DFT results

Compound & Symmetry & System & Method & Remark & Result & expt. \\
\hline
In$_2$O$_7$V$_2$ & C2/m, No. 12 & (110)-oriented surface, 10.3 Å film & HSE06 & - & calculated smallest direct gap 1.518 eV; largest spin moment on one atom 0.000 μB & - \\
InGaAl3Sb5 & Imm2 & (010) surface, 6.6 Å film & HSE06 & - & calculated smallest direct gap 0.925 eV & - \\
CaSn2O3 & Pnma & sheet, 2 layers & HSE06+D3 & - & calculated smallest direct gap 2.497 eV & - \\
AsBaCu & P2$_1$3, No. 198 & - & r2SCAN+SOC & - & calculated smallest direct gap 1.230 eV & - \\
ordered Hf$_{0.75}$Zr$_{0.25}$S$_2$ & R-3m, No. 166 & - & N12-SX & - & calculated smallest direct gap 1.901 eV & - \\
Al$_5$Ga$_2$N$_7$ & C2/m, No. 12 & - & HSE12s & - & calculated smallest direct gap 4.873 eV & - \\
K$_4$O$_4$Th & C2/m, No. 12 & (010)-oriented surface, 5.6 Å film & HSE06 & - & calculated smallest direct gap 1.593 eV & - \\
AsBa$_2$BiCd & Cmc2$_1$, No. 36 & (100)-oriented surface, 4.7 Å film & HSE06 & - & calculated smallest direct gap 1.263 eV & - \\
AsBa$_2$SbZn & P2$_1$/m, No. 11 & (010)-oriented surface, 11.5 Å film & HISS & - & calculated smallest direct gap 1.349 eV & - \\
Sr2AuSb & Fm-3m & (110) surface, 13.7 Å film & HSE06 & - & calculated smallest direct gap 0.634 eV & - \\
rock-salt AgCl & Fm-3m, No. 225 & (001)-oriented surface, 13.6 Å film & PBE0@PBE & - & calculated smallest direct gap 4.652 eV & bulk AgCl (Fm-3m): smallest direct gap 5.15 eV \\
OZn & Pnma, No. 62 & (100)-oriented surface, 14.2 Å film & HSE06 & - & calculated smallest direct gap 2.621 eV & bulk OZn (P63mc): band gap 3.2 eV (300 K) \\
CdO$_6$SnW & P4$_2$nm, No. 102 & (100)-oriented surface, 7.3 Å film & PBEsol & - & calculated smallest direct gap 2.272 eV & - \\
ClRhTe & C2/m, No. 12 & two-dimensional (2D) nanosheet, 1 layer & HSE06+D3(BJ) & - & calculated smallest direct gap 2.290 eV & bulk ClRhTe (C2/m): band gap 0.7 eV (295 K, transmission EELS excitation onset) \\
Lu$_2$MoO$_6$ & I-42m, No. 121 & (101)-oriented surface, 3.9 Å film & PBEsol & - & calculated smallest direct gap 3.562 eV & - \\
MoReSe$_6$Ta & Cm, No. 8 & - & HSE06+D3 & - & calculated smallest direct gap 1.445 eV & - \\
ordered Ba$_{0.25}$Ca$_{0.75}$Se & P4/mmm, No. 123 & (110)-oriented surface, 12.2 Å film & HSEsol & - & calculated smallest direct gap 2.870 eV & - \\
KAg$_2$PSe$_4$ (100) & I-42m, #121 & 6.8 Å film & HSE06 & - & calculated smallest direct gap 2.224 eV & - \\
chalcopyrite Ga$_{0.5}$Al$_{0.5}$As & I-42d, No. 122 & (110)-oriented surface, 10.0 Å film & GW (G0W0@r2SCAN) & - & calculated smallest direct gap 2.343 eV & - \\
LuO$_3$Sc & Pnma, No. 62 & - & HSE12 & - & calculated smallest direct gap 7.116 eV & - \\
PbTe$_2$ & Pnnm, No. 58 & (001)-oriented surface, 9.5 Å film & BEEF-vdW & - & calculated smallest direct gap 0.748 eV & - \\
Ba$_2$O$_5$RbTa & Immm, No. 71 & (100)-oriented surface, 8.1 Å film & TASK & doubtful & calculated smallest direct gap 3.199 eV & - \\
MgH2OCl2 & Pnma & (001) surface, 5.6 Å film & HSE12 & - & calculated smallest direct gap 5.718 eV & - \\
CdLiPSe$_4$ & I-4, No. 82 & (100)-oriented surface, 12.4 Å film & HISS+SOC & - & calculated smallest direct gap 3.375 eV & - \\